Simulation summary

Formula, Space group, Case, measured, Functional, Remark, Cell volume per atom [Å³ per atom]
Cs2PbO3, Cmc21, at 1 GPa, -, PET-MAD-S 1.6 (machine-learned potential), doubtful, 22.1
B1 silver bromide, -, (111) in-plane biaxial strain of -0.5%, unstrained AgBr (Fm-3m): volume 24.07 Å³/atom (diffraction), GFN1-xTB (tight binding), -, 25.1
monoclinic Cs2ClBr, #12, (001) in-plane biaxial strain of -0.8%, -, PBE, -, 46.9
orthorhombic CaPdOS, #47, -, -, PBE, -, 17.8
tetragonal YInAlN3, #107, under an applied pressure of 10 GPa, -, PBEsol, -, 11.5
Zn2HgS2Se, Cm, -, -, PBE, -, 23.4
orthorhombic W2GeSi3, #74, under an applied pressure of 3 GPa, -, PET-OMat-S (machine-learned potential), -, 13.9
GeSi3, P2/m, -, -, PET-OMAD-S (machine-learned potential), -, 20.6
tetragonal Ti2CN, #123, -, -, PBEsol, -, 9.6
ZB gallium arsenide, -, +2% [111] uniaxial strain, unstrained GaAs (F-43m): volume 22.59 Å³/atom (diffraction), MACE-MPA-0 (machine-learned potential), -, 23.9
TiSi2C3, P3m1, -, -, PBE, -, 11.1
marcasite iron disulfide, #58, +1.6% [001] uniaxial strain, unstrained FeS2 (Pnnm): volume 13.61 Å³/atom (diffraction), r2SCAN, -, 13.7
TaWMoP3, P-6m2, P-6m2 order with 14% unlike pairs, -, r2SCAN, -, 14.9
hexagonal CeNiSn, #194, under an applied pressure of 1.5 GPa, CeNiSn (Pnma) at ambient pressure: volume 21.77 Å³/atom (diffraction), PBEsol, -, 20.7
tetragonal CoNiCu, #107, -, -, AM05, -, 10.6
monoclinic SiGe, #8, -3% [100] uniaxial strain, -, PET-OMat-S (machine-learned potential), -, 23.3